- O2 S2 Ti3 Zr1 (P3m1, #156): SevenNet-0 (machine-learned potential) (remark: doubtful: it relaxed to a cell whose proportions differ from the given one's by over 8%) elastic stiffness constant C11 146.0 GPa, elastic stiffness constant C12 121.6 GPa, elastic stiffness constant C13 154.4 GPa, elastic stiffness constant C33 220.2 GPa, elastic stiffness constant C44 11.04 GPa
- In2Ga2TeSe2S (Cm): optPBE-vdW E_form -0.50 eV per atom
- Mg1 Sb2 Sr2 (Cmc21, #36): WC E_form -1.02 eV per atom
- Cd4ZnS4Se (R3m), +3.6% biaxial strain in the (0001) plane: PET-OMat-S (machine-learned potential) average volume per atom 26.8 Å3/atom
- Mo2CuAl (P4/mmm), on the lattice of Ti2CuAl: DFT (r2SCAN) (remark: without LO-TO splitting) top zone-centre optical mode 353 cm⁻¹
- AuNi2Zn (I-4m2): DFT (r2SCAN) density 12.32 g/cc, mean nearest-neighbor separation 2.612 Å, unit-cell parameter a 3.754 Å, cell parameter along the c axis 7.266 Å, mean bond length between the Ni site and its 12 nearest neighbours 2.626 Å
- Ta10VCr (C2/m): PET-OMat-S (machine-learned potential) lowest zone-centre optic mode frequency (negative when imaginary) 76.02 cm⁻¹
- Al3 Ni2 (Immm, #71): BEEF-vdW calculated band gap E_g 0.00 eV
- Ba2LaRuO6 (R-3), -1% uniaxial strain along [0001]: hybrid DFT (HSE06) (remark: not the ground state) highest spin magnetic moment among all atomic sites 1.884 μB, elastic strain energy 0.552 meV/atom, uniaxial stress (tension positive) -1.171 GPa [measured: unstrained Ba2LaRuO6 (P-1): ordered moment 1.96 μB (powder, for Ru, neutron diffraction)]
- CsCl-type RuAl, under biaxial strain of +1.5% in the (110) plane, other dimensions fixed: vdW-DF3-opt2 electronic density of states near the Fermi level (within about 0.2 eV) 0.832 states/eV per atom, mean Fermi velocity ⟨v_F⟩ 5.350 10⁵ m/s, elastic strain energy 9.019 meV/atom, avg. in-plane stress (+ = tension) 6.928 GPa
- alpha-Si3N4: DFT (r2SCAN) average volume per atom 10.4 Å3/atom [measured: volume 10.49 Å³/atom (diffraction)]
- Hf1 La2 Mg1 O6 (R-3, #148): optB86b-vdW calculated band gap E_g 4.37 eV